Simulation summary

Cd₂Pd₅Cu in I4/mmm / WC / mean density of states in a window of roughly ±0.2 eV centred on E_F 0.622 states/eV per atom
AgPd₄Ca₂Sb₃ in P4̄m2 / PET-OMat-S (machine-learned potential) / V/N 22.3 A^3/atom
Zn₂Pd₈P in C2/m / PET-OMat-S (machine-learned potential) / K_0 145 GPa
PtNiSi in P4/nmm / PET-OMat-S (machine-learned potential) (remark: without LO-TO splitting) / highest Γ-point phonon frequency 454 cm-1
Ta2SnO6 in C2/c, +2% uniaxial strain along [010] / r²SCAN+D3(BJ)-ATM / V/N 13.0 A^3/atom [lab value: unstrained Ta2SnO6 (Cc): volume = 12.85 Å³/atom (diffraction)]
Sn3P4 in P-43m, -0.8% biaxial strain in the (111) plane / mBJ / hole conductivity effective mass (directional harmonic mean) 0.456 mₑ / median optical transition energy E_med 3.985 eV
AlPtYGe in Cmcm, -4.5% (001) biaxial strain / r2SCAN / V/N 18.5 A^3/atom
IrRbS₂ in P3̄m1 / MACE-MPA-0+D3(BJ) (machine-learned potential) / elastic stiffness constant C44 36.99 GPa / Poisson's ratio (Hill) 0.266 / longitudinal acoustic velocity (polycrystalline average) 4.532 km/s / speed of sound (shear waves, polycrystal) 2.558 km/s / θ_D from the mean sound velocity 306.2 K
ZnC2N2S2 in C2/c / PET-OMAD-S (machine-learned potential) / ΔE_f 0.14 eV per atom
Bi₂MgEu in I4/mmm / PBEsol / magnetic moment per atom 1.71 μB per atom
AuSr₂P in R3m, in the Ba₂AuP lattice / r²SCAN+D4 (remark: doubtful) / hole conductivity effective mass (directional harmonic mean) 1.653 mₑ
Al₆As₅Sb in P3m1 / HSE06 / theoretical band gap E_g 1.22 eV